{"formula": "tetragonal KLi2BiS4", "sg": "I-42m", "xc": "DD-RSH-CAM", "calculated band gap [eV]": 2.72}
{"formula": "Au2O3", "sg": "Fdd2", "xc": "PBEsol0", "calculated band gap [eV]": 3.36}
{"formula": "cubic TiSe2", "sg": "Fd-3m", "expt.": "TiSe2 (1T, normal state (1x1x1), P-3m1): band gap 0.07 eV (300 K, earlier equilibrium experiments)", "xc": "LDA", "calculated band gap [eV]": 0.00}
{"formula": "orthorhombic PtNiGeSi", "sg": "Pmm2", "xc": "HSEsol", "calculated band gap [eV]": 0.00}
{"formula": "orthorhombic AgCuS", "sg": "Cmcm", "expt.": "AgCuS (room-temperature orthorhombic (beta), Cmc21): band gap 1.25 eV (powder, 300 K, diffuse reflectance)", "xc": "r²SCAN", "calculated band gap [eV]": 0.40}
{"formula": "rhombohedral NiS", "sg": "R-3m", "expt.": "NiS (hexagonal NiAs-type, low-temperature phase, P63/mmc): band gap 0.15 eV (single crystal, optical reflectivity)", "xc": "PBEsol+DMFT", "calculated band gap [eV]": 0.00}
{"formula": "monoclinic Sr2AgAl", "sg": "C2", "xc": "r²SCAN", "calculated band gap [eV]": 0.00}
{"formula": "hexagonal ScPd2Ga", "sg": "P63/mmc", "xc": "r2SCAN+D3(BJ)-ATM", "calculated band gap [eV]": 0.00}
{"formula": "orthorhombic Na2PbI4", "sg": "Cmmm", "case": "-2.4% biaxial strain in the (001) plane", "xc": "HSE", "calculated band gap [eV]": 3.40}
{"formula": "Mg3Ca", "sg": "I4/mmm", "xc": "HSE", "calculated band gap [eV]": 0.00}
{"formula": "CaInBr3", "sg": "Cmcm", "xc": "GW (G₀W₀@r2SCAN)", "calculated band gap [eV]": 4.88}
{"formula": "orthorhombic La2Cu2In", "sg": "Immm", "xc": "GGA-PBEsol", "calculated band gap [eV]": 0.00}